Q: What does PET-OMat-S+D3(BJ) (machine-learned potential) give for trigonal Cd₅BeSe₄Te₂ [P3m1, #156]?
A: The G_VRH is 10.62 GPa, the isotropic Young's modulus in the Voigt–Reuss–Hill (VRH) scheme is 29.65 GPa, the C11 is 55.34 GPa, the C12 is 41.71 GPa, the C13 is 36.48 GPa and the C33 is 92.72 GPa.

Q: What does PET-OMat-S (machine-learned potential) give for rhombohedral Hf₃Nb₂O₁₀ [R3̄m, #166] (remark: without LO-TO splitting)?
A: The highest-frequency Γ mode without LO–TO splitting is 581 cm-1.

Q: What does PET-OMat-S+D3(BJ) (machine-learned potential) give for HgGa2SSe3 [P1]?
A: The formation enthalpy is -0.52 eV atom⁻¹.

Task: estimate the PET-OMAD-S (machine-learned potential) result for Hg4SnSe2Te3 [R3m] (remark: without LO-TO splitting).
Answer: highest-frequency Γ mode without LO–TO splitting 140 cm-1

Q: What does r²SCAN+rVV10 give for Mn2GeI6 [P-31m]?
A: The magnetic moment per atom is 1.11 μB per atom.

As measured, Si (diamond, Fd-3m) has a density of 2.3296 g/cm³ (298 K, X-ray density).
Task: estimate the HSE06 result for tetragonal silicon [P4₂/mnm, #136].
Answer: ρ_calc 2.038 g/cm3, average nearest-neighbor distance ⟨dNN⟩ 2.357 Å, unit-cell edge length a 5.354 Å, unit cell dimension c 9.577 Å and minimum nearest-neighbour distance for Si 2.357 Å

Q: What does PET-OMat-S (machine-learned potential) give for tetragonal ordered CaCd₀.₅Zn₀.₅Se₂ [I4̄2m, #121]?
A: The C44 is 6.39 GPa, the Poisson's ratio (Hill) is 0.403, the polycrystalline P-wave velocity is 3.613 km/s, the shear sound speed (polycrystalline) is 1.455 km/s and the Debye temperature from elastic wave velocities is 156.1 K.

Q: What does r²SCAN give for rhombohedral SrB₂S₄ [R3̄, #148] (+1% equibiaxial strain in (0001))?
A: The calculated smallest direct gap is 3.342 eV.

Task: estimate the HSE06+D3(BJ) result for C4H3N3 [Pc] (at 1.5 GPa).
Answer: lowest optical-branch frequency at the BZ center (negative for an imaginary mode) 74.00 cm-1

Q: What does rVV10 give for tetragonal CrPd₈ [I4/mmm, #139] ((110)-layered antiferromagnetic order)?
A: The magnetic moment per atom is 0.00 μB per atom.

Q: What does r²SCAN+rVV10 give for Ca2Au3Ga [R-3m]?
A: The formation enthalpy is -0.65 eV atom⁻¹.

Task: estimate the rigid-ion Morse (force field) result for monoclinic BaAl₄O₇ [C2/c, #15] (remark: without LO-TO splitting).
Answer: highest-frequency Γ mode without LO–TO splitting 930 cm-1

Task: estimate the r²SCAN result for rhombohedral La₂MnFeO₆ [R3̄, #148].
Answer: 589 nm reflectivity 27.22 %, 589 nm refractive index 2.044, extinction coefficient at 589 nm 1.403, 193 nm refractive index 2.254 and extinction coefficient at 193 nm 0.899

Q: What does PBEsol give for orthorhombic Co₅Ni₃Mn₂ [Amm2, #38]?
A: The formation enthalpy is 0.04 eV atom⁻¹.

Task: estimate the r²SCAN+SOC result for hexagonal ordered Zr₀.₅Hf₀.₅Ga₂ [P6/mmm, #191].
Answer: formation enthalpy -0.48 eV atom⁻¹

Task: estimate the PET-MAD-S 1.6 (machine-learned potential) result for triclinic Au₂MgSiSeTe₃ [P1, #1] (remark: without LO-TO splitting).
Answer: highest-frequency Γ mode without LO–TO splitting 387 cm-1

Task: estimate the HSE06 result for monoclinic ordered PbMg₀.₅Zn₀.₅S₂ [Pm, #6] (in the Pb₂MgZnSe₄ lattice).
Answer: average nearest-neighbor distance ⟨dNN⟩ 2.484 Å and average first-shell bond length around the S site 2.554 Å

Q: What does PET-OMat-S (machine-learned potential) give for cubic MnIrCoSn [F4̄3m, #216]?
A: The formation enthalpy is -0.16 eV atom⁻¹.

Task: estimate the mTASK result for rhombohedral In₂PbZrO₆ [R3, #146].
Answer: strong-absorption edge at α = 10 × 10⁴ cm⁻¹ 4.352 eV, 589 nm reflectivity 12.05 %, 589 nm refractive index 2.063, extinction coefficient at 589 nm 0.000, 193 nm refractive index 2.432 and extinction coefficient at 193 nm 0.996

Task: estimate the HSE06 result for monoclinic BaTeCl [C2/m, #12].
Answer: formation enthalpy -2.02 eV atom⁻¹

Task: estimate the HSE03 result for trigonal Ca₂Al₂Te₅ [P3̄m1, #164] (+1.6% equibiaxial strain in (0001)).
Answer: calculated band gap 0.78 eV

Q: What does r²SCAN give for tetragonal Ba₂CuNi₃P₈ [P4̄m2, #115] (-2.4% uniaxial strain parallel to [110])?
A: The electronic DOS in a window of about ±0.4 eV centered on the Fermi energy is 0.316 states/eV per atom, the strain-induced change in total energy is 3.876 meV/atom and the uniaxial stress σ (positive in tension) is -2.944 GPa.

Task: estimate the vdW-DF-C09 result for orthorhombic Nb₂CoAl₃ [Cmmm, #65].
Answer: magnetic moment per atom 0.08 μB per atom

Q: What does MGGAC give for tetragonal Fe₄Pd₃Ni [I4/mmm, #139]?
A: The magnetic moment per atom is 1.74 μB per atom.

Task: estimate the PBEsol result for monoclinic SbAl₃N₄ [Cm, #8].
Answer: volume 14.2 Å3/atom

Task: estimate the MACE-MPA-0 (machine-learned potential) result for tetragonal niobium digermanide [I4/mmm, #139] (-1.5% equibiaxial strain in (001)).
Answer: volume 16.3 Å3/atom

Q: What does TASK give for PdNb2O6 [C2/m] (remark: doubtful: a missing or small moment may come from starting with too little spin, or none)?
A: The calculated smallest direct gap is 0.552 eV.

Experiment gives InP (F-43m) a volume of 25.27 Å³/atom (diffraction).
Q: What does PET-OMat-S+D3(BJ) (machine-learned potential) give for wurtzite indium(III) phosphide?
A: The volume is 25.6 Å3/atom.

Q: What does vdW-DF3-opt2 give for trigonal Sr₂BO₃Br [P321, #150]?
A: The volume is 22.0 Å3/atom.

Task: estimate the r²SCAN result for hexagonal LiNi₅ [P6̄2m, #189].
Answer: electronic DOS in a window of about ±0.2 eV centered on the Fermi energy 1.206 states/eV per atom, spin polarisation near the Fermi level -75.68 % and largest local magnetic moment (spin contribution) 0.758 μB

Task: estimate the PET-MAD-S 1.6+D3(BJ) (machine-learned potential) result for tetragonal AuCd₂GaS₄ [I4̄2m, #121] (remark: without LO-TO splitting).
Answer: highest-frequency Γ mode without LO–TO splitting 343 cm-1

Q: What does HSE06 give for AlIn2N2P [P3m1] (+3.38% shear strain between [11-20] and [1-100])?
A: The electronic DOS in a window of about ±0.2 eV centered on the Fermi energy is 0.055 states/eV per atom.